- Co₄EuP₃ [P4/mmm], at the lattice parameters of EuCu₄P₃: SevenNet-0 (machine-learned potential) C44 25.54 GPa, ν_H 0.231, longitudinal wave velocity of the polycrystalline aggregate 2.915 km/s, polycrystalline transverse sound velocity 1.723 km/s, Debye temperature Θ_D from the average sound velocity 229.8 K
- Pt₂Fe [I4₁/amd], FM state: DFT (PBEsol) near-Fermi-level density of states (DOS, window half-width ≈ 0.4 eV) 0.861 states/eV per atom, spin polarisation near the Fermi level -27.51 %, maximum spin magnetic moment on a single atom 3.033 μ_B
- NaZn4As3 [P4/mmm]: r2SCAN meta-GGA mean atomic volume 20.7 Å^3/atom; vs experiment: NaZn4As3 (R-3m): volume 20.61 Å³/atom (200 K, diffraction)
- AlPO₄ [P6₄22], (0001) biaxial strain, ε = +1%: r2SCAN meta-GGA (remark: doubtful) hole eff. mass (directional harmonic avg.) 2.826 m_e
- SnZr₃Sr₄O₁₂ [P4/mmm], pressurized to 2 GPa: DFT-LDA calculated min. direct gap 3.266 eV
- TeO₂ [P-42₁m]: SevenNet-l3i5+D3(BJ) (machine-learned potential) (remark: doubtful: it relaxed to a cell whose proportions differ from the given one's by over 8%) enthalpy of formation -1.06 eV/atom; vs experiment: TeO2 (P41212): formation enthalpy -322.7 kJ/mol
- ZnEu [Pnma], at the lattice parameters of EuAg: DFT (PBEsol) longitudinal wave velocity of the polycrystalline aggregate 2.497 km/s, polycrystalline transverse sound velocity 1.260 km/s, Debye temperature Θ_D from the average sound velocity 140.1 K
- Sn₅ZrN₈ [R-3m]: r2SCAN meta-GGA electron band mass 0.14 m_e
- Al₄Fe [I4/m]: OFR2 near-Fermi-level density of states (DOS, window half-width ≈ 0.2 eV) 0.486 states/eV per atom
- MgCo2O4 [Fd-3m]: r2SCAN meta-GGA calculated min. direct gap 1.724 eV
- ZnCdSe4 [P21/c]: SCAN+rVV10 electron band mass 0.34 m_e
- Sn₂CaTe₃ [P-3m1], (0001) biaxial strain, ε = +1%: DFT-LDA calculated band gap 0.43 eV
- SiO₂ [Ia-3d], under biaxial strain of +1.5% in the (111) plane, other dimensions fixed: r2SCAN meta-GGA calculated min. direct gap 6.333 eV; vs experiment: unstrained SiO2 (P42/mnm): optical gap 8.75 eV (single crystal, 290 K, optical absorption threshold)
- Al₄InP₄Sb [Imm2]: r2SCAN meta-GGA bulk modulus K 78 GPa
- SnTa₂S₄Se₂ [P3m1]: rev-vdW-DF2 enthalpy of formation -0.74 eV/atom
- LaYAl2O6 [R32]: DFT (PBEsol) enthalpy of formation -3.43 eV/atom